DFT results

| crystal | symmetry | theory | modulus of rigidity [GPa] | elastic modulus [GPa] | measured |
|---|---|---|---|---|---|
| BaInSb | Pnma | r2SCAN+rVV10 | 18 | 46 | - |
| Hf₃Fe₈Al | R3m | r2SCAN meta-GGA | 88 | 222 | - |
| CuAlP₂S₆ | R3 | r2SCAN meta-GGA | 18 | 44 | - |
| Ca₁₆PtSi₇O₃₂ | P1 | r2SCAN meta-GGA | 48 | 123 | - |
| Ta6TeSe2 | C2/m | r2SCAN+D4 | 33 | 85 | - |
| ordered Zr₀.₂₅Ti₀.₇₅O₂ | Cmmm | r2SCAN+U | 113 | 290 | - |
| schafarzikite-type ZnSb₂O₄ | - | r2SCAN meta-GGA | 18 | 49 | - |
| ordered Ga₀.₇₅Al₀.₂₅Sb | P4̄3m | r2SCAN meta-GGA | 34 | 84 | - |
| Ni₂Pd | I4₁/amd | r2SCAN meta-GGA | 76 | 201 | - |
| LiRh2Ge | Fm-3m | r2SCAN meta-GGA | 101 | 257 | - |
| MgSb₂O₆ | Pbcn | r2SCAN meta-GGA | 81 | 205 | - |
| Ti3PtC | Imma | r2SCAN meta-GGA | 101 | 258 | - |
| perovskite GdNiO₃ | Pnma | r2SCAN meta-GGA | 84 | 220 | - |
| Zr₃O₂ | R3̄c | r2SCAN meta-GGA | 109 | 275 | - |
| V₆FeGa | Pm3̄ | r2SCAN meta-GGA | 93 | 237 | - |
| KMgBi | P4/nmm | r2SCAN+rVV10 | 15 | 37 | - |
| Ge(TeO₃)₂ | P2₁/c | r2SCAN+rVV10 | 26 | 66 | - |
| Ti₅Sn₃O | P6₃/mcm | r2SCAN meta-GGA | 70 | 177 | - |
| C40 NbSi2 | P6222 | GGA-PBEsol | 149 | 354 | shear modulus 153.2 GPa (single crystal, resonant ultrasound spectroscopy), Young's modulus 362.8 GPa (single crystal, resonant ultrasound spectroscopy) |
| Ta₂₄NbW₇ | Fmmm | r2SCAN meta-GGA | 80 | 214 | - |
| Hf₂HgN | Cmcm | r2SCAN meta-GGA | 82 | 211 | - |
| K₄MgCl₆ | R3̄c | r2SCAN+rVV10 | 13 | 33 | - |
| Lu₈Y₇AlO₁₆(O₂)₈ | Cm | r2SCAN meta-GGA | 48 | 131 | - |
| NdPt₃ | Pm3̄m | DFT-LDA | 76 | 201 | - |
| Sc5SiS4 | I4/m | r2SCAN meta-GGA | 63 | 156 | - |
| Bi₃(TeO₆)(BO₃) | P6₃ | r2SCAN meta-GGA | 37 | 95 | - |
| LuIn₂ | Cmmm | r2SCAN+rVV10 | 42 | 105 | - |
| Bi₃TaO₇ | P1̄ | r2SCAN meta-GGA | 49 | 124 | - |
| ScRhGe | Pnma | r2SCAN meta-GGA | 66 | 173 | - |
| ordered Mg₀.₅Cd₀.₅GeP₂ | I4̄ | r2SCAN+rVV10 | 37 | 94 | - |
| Zr₅Sn₃C | P6₃/mcm | r2SCAN+rVV10 | 80 | 197 | - |
| Mn₂V₃O₈ | C2/m | r2SCAN+U | 48 | 131 | - |